Within PBE+D3, a (110) slab of cubic aluminium nitride (F-43m, cubic) (film thickness 15.6 Å) is found to have a calculated electronic band gap of 2.82 eV. When bulk AlN (zincblende, F-43m) is measured, the band gap is 5.34 eV.
monoclinic hafnium dioxide (P2₁/c, monoclinic) was studied in HSE, where its calculated electronic band gap equals 5.61 eV. When it is measured, the band gap is 5.7 eV (monoclinic).
Within PBE+D4, As₄GaIn₃ (P3m1, trigonal) is found to have a calculated electronic band gap of 0.00 eV. In the lab, As4GaIn3 (alloy, F-43m) shows a band gap of 0.57 eV (13 K, photoluminescence).
CGe₇Si₈ (F-43m, cubic) was studied in GFN1-xTB (tight binding), where its calculated electronic band gap equals 0.00 eV.
A 2D slab of Ge₂HSi₂ (outermost H replaced by Br) was studied in r²SCAN, where its calculated electronic band gap equals 0.68 eV.
Within GGA-PBEsol, the (100) surface of LiBGeO4 (I-4) (11.3 Å film) is found to have a calculated electronic band gap of 3.52 eV.
Al₂As₄In₃P (Cm, monoclinic) was studied in GGA-PBE, where its calculated electronic band gap equals 0.47 eV.
A 2D slab of orthorhombic germanium(II) selenide (thickness of 3 layers) was studied in HSE03, where its calculated electronic band gap equals 1.26 eV. Measurements on GeSe (Pnma) find a band gap of 1.26 eV (nanostructure, 4 layers, diffuse reflectance).